First-principles data

We ran DFT (PBEsol) on In<sub>2</sub>AlAs<sub>2</sub>Sb (P3m1) (-2.4% biaxial strain in (0001), no Poisson relaxation) and found that its lowest optical-branch frequency at the BZ center (negative for an imaginary mode) is 29.13 cm-1.

When ordered Mg<sub>0.25</sub>Cd<sub>0.5</sub>Zn<sub>0.25</sub>O (P3m1) is calculated with DFT (PBEsol), the formation enthalpy is -1.49 eV atom⁻¹.

When BiTaN<sub>2</sub>Cl<sub>2</sub> (Cmmm) is calculated with SevenNet-l3i5 (machine-learned potential), the mean atomic volume is 18.8 Å^3/atom.

We ran PET-MAD-S 1.6 (machine-learned potential) on Nb<sub>2</sub>CuAl (Pmmm) (biaxial ε<sub>∥</sub> = +2%, (001) plane) and found that its strain energy is 9.906 meV atom⁻¹ and its half-trace of the in-plane stress tensor (compression negative) is 4.752 GPa.

We ran HSE06@PBE on Zn<sub>2</sub>HfSnO<sub>6</sub> (R3) (biaxial ε<sub>∥</sub> = +1%, (0001) plane) and found that its theoretical bandgap is 4.46 eV.

When ZrPtSi (F-43m) is calculated with DFT (r2SCAN), the mean atomic volume is 19.0 Å^3/atom. When ZrPtSi (Pnma) is measured, the volume is 16.17 Å³/atom (295 K, diffraction).

When TaSiC<sub>2</sub> (Pmm2) is calculated with DFT (PBE), the theoretical bandgap is 0.00 eV.

We ran DFT (PBEsol) on CuAl<sub>3</sub> (C2/m) and found that its shear sound speed (polycrystalline) is 3.140 km s⁻¹ and its Θ<sub>D</sub> (elastic) is 426.9 K.

When 2H delafossite CuAlO<sub>2</sub> (+2% biaxial strain in (0001), no Poisson relaxation) is calculated with CHGNet 0.3.0 (machine-learned potential), the strain energy is 6.873 meV atom⁻¹ and the half-trace of the in-plane stress tensor (compression negative) is 5.107 GPa.

When HfSSe (P3m1) (under uniaxial strain of -1.5% in the [0001] direction) is calculated with PBE+D3(BJ), the length of lattice vector a is 3.660 Å, the lattice parameter c is 5.836 Å, the ρ is 7.103 g/cm³, the average distance from each atom to its closest neighbor is 2.577 Å, the shortest Hf–X distance (X in the first shell) is 2.533 Å and the d<sub>max</sub> from Hf to its first coordination shell is 2.666 Å.

When Ga2PAs (P-4m2) (on the lattice of In2PAs) is calculated with PBEsol0, the theoretical bandgap is 0.00 eV. When unstrained Ga2PAs (alloy, F-43m) is measured, the band gap is 2.0 eV (300 K).

When LiV<sub>6</sub>O<sub>15</sub> (Cm) is calculated with DFT (r2SCAN), the magnetic moment per atom is 0.04 μ_B/atom.

When rutile TiO<sub>2</sub> (P4<sub>2</sub>/mnm) (under uniaxial strain of -1.6% in the [001] direction) is calculated with DFT (r2SCAN), the mean atomic volume is 10.3 Å^3/atom. Experimentally, unstrained TiO2 (P42/mnm) has a volume of 10.41 Å³/atom (diffraction).

When HfVO4 (Pc) (-2% biaxial strain in the (001) plane) is calculated with DFT (PBEsol), the mean atomic volume is 10.2 Å^3/atom.

We ran DFT (PBEsol) on ordered LiTa<sub>0.5</sub>Nb<sub>0.5</sub>O<sub>3</sub> (R3) (biaxial ε<sub>∥</sub> = +0.75%, (10-10) plane) and found that its theoretical minimum direct band gap is 4.103 eV.

When ordered W<sub>0.5</sub>Mo<sub>0.5</sub>Ru<sub>3</sub> (P-6m2) (cell parameters taken from WMoCo<sub>6</sub>) is calculated with WC, the theoretical bandgap is 0.00 eV.